Simulation summary

Mg3HgTe4 (space group P-43m) / G₀W₀@r²SCAN (with r²SCAN's spin-orbit coupling added) / calculated direct bandgap E_g,dir (G0W0 with SOC) 2.20 eV / calculated E_g,dir − E_g (G0W0+SOC) 0.00 eV
orthorhombic antimony selenide (100) surface (space group Pnma) / r²SCAN+rVV10 / IP 5.3 eV [experimental value: ionisation energy 5.13 eV (orthorhombic, Pbnm setting, (100) face, XPS valence band edge and secondary electron cut-off)]
silver telluride (AgTe2) (space group Pa-3) / Boltzmann equation in r²SCAN / off-diagonal share of the lattice thermal conductivity at room temperature from r2SCAN Boltzmann transport 19.80 % / mean phonon Γ/ω at room temperature (r2SCAN BTE) 6.95 %
indium gallium phosphide (In7GaP8) (space group F-43m) / strained cells' levels (r²SCAN, without spin-orbit coupling) / electron deformation potential 5.7 eV
CdSiP2 (cadmium silicon phosphide) (space group I-42d) / PBEsol, with HSE06's band energies / acoustic-phonon share of the inverse hole mobility 1/μ_h (nearest 5%) 10 % / hole transport lifetime τ_tr 82 fs / c-axis hole mobility (tetragonal, trigonal or hexagonal crystal) 440 cm²/(V s) / hole mobility along the highest-mobility axis (full matrix elements) 440 cm²/(V s) / magnitude of the Seebeck coefficient at a hole concentration of 10¹⁸ cm⁻³ in that model 340 μV/K / m*_DOS,h (HSE06 bands) 0.43 mₑ
bismuth tin telluride (Bi2SnTe4) (space group R-3m) / r²SCAN+rVV10 / heat of formation -0.3 eV per atom [experimental value: formation enthalpy -170.5 kJ/mol (298 K, EMF)]
LiMnP2O7 (space group P21) / r²SCAN+U / heat of formation -2.4 eV per atom
SrCuGe (space group P-6m2), (11-22) surface / r2SCAN / surface energy 0.9 J m⁻²
ZrAs (zirconium monoarsenide) (space group Fm-3m) / r²SCAN with the coupling to phonons / r2SCAN Sommerfeld coefficient 4.57 mJ/(mol K²)
CdAlSbTe (space group R3m) / Boltzmann equation in r²SCAN+rVV10 / off-diagonal share of the lattice thermal conductivity at room temperature from r2SCAN Boltzmann transport 0.47 % / ratio of largest to smallest principal lattice thermal conductivity at room temperature from the phonon Boltzmann equation at the r²SCAN level 1.40 / smallest eigenvalue of the κ_L tensor at room temperature (r2SCAN-BTE) 6.47 W/mK / mean phonon Γ/ω at room temperature (r2SCAN BTE) 1.01 % / isotropic average of the lattice thermal conductivity tensor at room temperature (Boltzmann transport, r2SCAN meta-GGA) 8.18 W/mK
Ba3Ge2Sb4 (space group P21/c) / r²SCAN+rVV10 / lowest zone-centre optical mode frequency 24 cm-1 / highest phonon frequency at Γ with the non-analytical term correction 239 cm-1 / maximum eigenvalue of the total (electronic + ionic) static dielectric tensor 20.6
ilmenite NaSbO3 (space group R-3), temperature: 300 / HSE06 / c-axis κ_l at room temperature obtained by solving the BTE at the HSE06 level 3.14 W/mK